DFT results

In the lab, Y3GaO6 (Cmc21) shows a = 8.843, b = 11.098, c = 5.398 Å (powder, 295 K, X-ray diffraction, on the paper's own axes). r2SCAN gives orthorhombic Y3GaO6 [Cmc2_1] (10 GPa) a lattice constant a of 8.666 Å, a lattice constant b of 10.86 Å, a lattice constant c of 5.325 Å, a density of 5.734 g/cm³, a mean distance to the nearest neighbour of 2.006 Å and a shortest distance from Y to its first shell of neighbours of 2.159 Å.
r2SCAN gives trigonal Na2BeGeAs2 [P3m1] a lattice constant a of 3.790 Å, a lattice constant c of 10.24 Å, a density of 3.616 g/cm³ and a mean distance to the nearest neighbour of 2.600 Å.
r2SCAN gives Cu6Sn [R-3m] (+0.75% biaxial strain in the (10-10) plane) a lattice constant a of 4.137 Å, a lattice constant c of 18.32 Å, a density of 9.099 g/cm³, a mean distance to the nearest neighbour of 2.465 Å, a shortest distance from Sn to its first shell of neighbours of 2.614 Å and a longest distance from Sn to its first shell of neighbours of 2.641 Å.
Measurements on Al2Te3 (defect wurtzite) find a density of 4.5 g/cm³. PBEsol predicts that tetragonal Al2Te3 [I4_1md] has a lattice constant a of 7.665 Å, a lattice constant c of 11.76 Å, a density of 4.201 g/cm³ and a mean distance to the nearest neighbour of 2.605 Å.
When unstrained Bi2O3 (α, P21/c) is measured, the density is 9.2 g/cm³ (directly measured density). PBEsol gives Bi2O3 [P31c] (-3.6% biaxial strain in the (0001) plane) a lattice constant a of 7.404 Å, a lattice constant c of 6.060 Å, a density of 10.76 g/cm³, a mean distance to the nearest neighbour of 2.165 Å, a shortest distance from Bi to its first shell of neighbours of 2.162 Å and a longest distance from Bi to its first shell of neighbours of 2.554 Å.
HSE06+D3 predicts that trigonal Ga2TeS [P-3m1] (uniaxial strain ∥ [1-100]: +0.8%) has a lattice constant a of 3.860 Å, a lattice constant c of 32.99 Å, a density of 4.689 g/cm³, a mean distance to the nearest neighbour of 2.463 Å, a shortest distance from S to its first shell of neighbours of 2.408 Å and a longest distance from S to its first shell of neighbours of 2.420 Å.
PBEsol gives tetragonal Hf2Pt2Co2ZnGa [P-4m2] (3 GPa) a lattice constant a of 4.390 Å, a lattice constant c of 6.078 Å, a density of 14.18 g/cm³, a mean distance to the nearest neighbour of 2.667 Å, a shortest distance from Hf to its first shell of neighbours of 2.666 Å and a longest distance from Hf to its first shell of neighbours of 2.673 Å.
r2SCAN gives tetragonal Pt2Pd8MgInGe2 [I4/mmm] (biaxially strained by +2.4% in the (001) plane) a lattice constant a of 5.793 Å, a lattice constant c of 13.56 Å, a density of 11.13 g/cm³, a mean distance to the nearest neighbour of 2.599 Å, a shortest distance from In to its first shell of neighbours of 2.827 Å and a longest distance from In to its first shell of neighbours of 2.897 Å.
PBEsol gives Ti3Au2In [P4/mmm] a lattice constant a of 2.930 Å, a lattice constant c of 11.91 Å, a density of 10.60 g/cm³, a mean distance to the nearest neighbour of 2.831 Å, a shortest distance from In to its first shell of neighbours of 2.930 Å and a longest distance from In to its first shell of neighbours of 2.975 Å.
HSE06 gives rhombohedral SrCaS2O8 [R-3] (uniaxial strain ∥ [0001]: -1.6%) a lattice constant a of 4.997 Å, a lattice constant c of 21.65 Å, a density of 3.403 g/cm³, a mean distance to the nearest neighbour of 1.653 Å, a shortest distance from O to its first shell of neighbours of 1.464 Å and a longest distance from O to its first shell of neighbours of 1.468 Å.
r2SCAN predicts that monoclinic Y4Au4SiGe3 [Cm] has a lattice constant a of 16.82 Å, a lattice constant b of 4.382 Å, a lattice constant c of 7.597 Å, a density of 9.234 g/cm³, a mean distance to the nearest neighbour of 2.706 Å and a β of the conventional cell of 116.8 °.
PBEsol gives tetragonal FeRh4ZnIn2 [P4/mmm] a lattice constant a of 4.360 Å, a lattice constant c of 6.175 Å, a density of 10.79 g/cm³ and a mean distance to the nearest neighbour of 2.667 Å.
HSE06 gives trigonal Pb5CdS6 [P-3m1] (2 GPa) a lattice constant a of 4.116 Å, a lattice constant c of 20.16 Å, a density of 7.526 g/cm³, a mean distance to the nearest neighbour of 2.896 Å and a mean distance from the S site to its 6 nearest neighbours of 2.912 Å.
Measurements on unstrained ZnTe (zincblende, F-43m) find a density of 5.636 g/cm³. HSE06 predicts that hexagonal ZnTe [P6_422] (biaxially strained by -3.6% in the (11-20) plane) has a lattice constant a of 4.231 Å, a lattice constant c of 9.375 Å, a density of 6.406 g/cm³, a mean distance to the nearest neighbour of 2.645 Å, a shortest distance from Te to its first shell of neighbours of 2.638 Å and a longest distance from Te to its first shell of neighbours of 2.690 Å.
r2SCAN predicts that Cs3CrO8 [I-42m] has a lattice constant a of 7.331 Å, a lattice constant c of 8.130 Å, a density of 4.399 g/cm³ and a mean distance to the nearest neighbour of 1.863 Å.
r2SCAN gives Y3In4Al2 [C2/m] a lattice constant a of 10.99 Å, a lattice constant b of 4.776 Å, a lattice constant c of 8.994 Å, a density of 6.079 g/cm³, a mean distance to the nearest neighbour of 2.882 Å and a β of the conventional cell of 115.5 °.